Computed values

Formula & Space group & Case & measured & Method & Result \\
\hline
monoclinic Ge$_{2}$NiPd & P2$_{1}$/m, monoclinic & at a pressure of 12 GPa & - & LDA & density of states within about 0.2 eV of the Fermi level 0.312 states/eV per atom \\
trigonal AgF$_{6}$KPt & P312, trigonal & (0001)-plane biaxial strain: +1% & - & r2SCAN & lattice constant a 6.070 Å; lattice constant c 4.921 Å; density 4.823 g/cm³; mean distance to the nearest neighbour 2.090 Å; shortest distance from K to its first shell of neighbours 2.657 Å; longest distance from K to its first shell of neighbours 2.657 Å \\
rhombohedral CdSiO$_{3}$ (cadmium metasilicate) & R$\bar{3}$c, rhombohedral & - & CdSiO3 (P21/c): band gap 5.1 eV (powder, 10 K, synchrotron UV-VUV luminescence excitation edge) & M11 & theoretical band gap 10.6 eV \\
orthorhombic AsGe$_{2}$La$_{4}$Ni$_{4}$P & Imm2, orthorhombic & under uniaxial strain of +0.8% in the [010] direction & - & PET-MAD-S 1.6 (machine-learned potential) & volume 20 Å³/atom \\
tetragonal Fe$_{5}$NiPt$_{4}$ & P4/mmm, tetragonal & under uniaxial strain of -1.5% in the [001] direction & - & PBEsol & mean transverse strain 0.476 % \\
tetragonal CuLa$_{2}$LiO$_{2}$S$_{2}$ & P$\bar{4}$m2, tetragonal & - & - & PBEsol & lattice constant a 3.956 Å; lattice constant c 8.423 Å; density 5.599 g/cm³; mean distance to the nearest neighbour 2.363 Å \\
BaBiPO6 & P312 & - & - & r2SCAN & volume 15 Å³/atom \\
tetragonal Fe$_{5}$NiPd$_{3}$Pt & P4mm, tetragonal & (100)-plane biaxial strain: -1.5% & - & SevenNet-l3i5 (machine-learned potential) & energy relative to the unstrained cell 4.334 meV/atom; mean in-plane stress, positive in tension -3.314 GPa \\